1. In2Ga3AlSb6 [#156]: MS1 volume 31.2 A^3/atom
2. RbNa2TaSe4 [#121], at a pressure of 4 GPa: r2SCAN volume strain εV -14.02 %
3. La6BiS12 [#148]: r2SCAN formation energy per atom -1.95 eV atom⁻¹
4. Ba2RuCuN [#123]: HSEsol electronic density of states near the Fermi level (within about 0.2 eV) 0.341 states/eV per atom
5. HfO2 [#164]: rVV10 volume 14.1 A^3/atom; vs expt.: HfO2 (P21/c): volume = 11.53 Å³/atom (diffraction)
6. CoPt2Si6 [#164]: r2SCAN electronic density of states near the Fermi level (within about 0.2 eV) 0.162 states/eV per atom
7. La2CuAl3 [#156]: HSE06 electronic density of states near the Fermi level (within about 0.2 eV) 0.453 states/eV per atom
8. CuAlSnS4 [#82], lattice parameters set to CuAlSnSe4 values: DD-RSH-CAM calculated bandgap energy 3.04 eV
9. GaB2N2P [I-4m2]: PET-OMat-S (machine-learned potential) (remark: without LO-TO splitting) highest-frequency Γ mode without LO–TO splitting 881 1/cm
10. ordered BaSe0.8Te0.2 [#87]: r2SCAN (remark: without LO-TO splitting) highest-frequency Γ mode without LO–TO splitting 133 1/cm
11. L12 Ni3Fe [#221], -3% strain applied along the [110] axis: LDA volume 10.1 A^3/atom; vs expt.: unstrained Ni3Fe (Pm-3m): volume = 11.14 Å³/atom (diffraction)
12. Mg5HgS2Se2Te2 [P1]: r2SCAN volume 27.7 A^3/atom
13. ScInF6 [Fm-3m]: PET-MAD-S 1.6 (machine-learned potential) formation energy per atom -3.55 eV atom⁻¹
14. Ca2EuZn2Ga [#139]: PET-OMat-S (machine-learned potential) volume 25.5 A^3/atom
15. YIn3GaN5 [#160]: r2SCAN (remark: without LO-TO splitting) highest-frequency Γ mode without LO–TO splitting 669 1/cm
16. Ga2NP [#156]: PBEsol volume 15.5 A^3/atom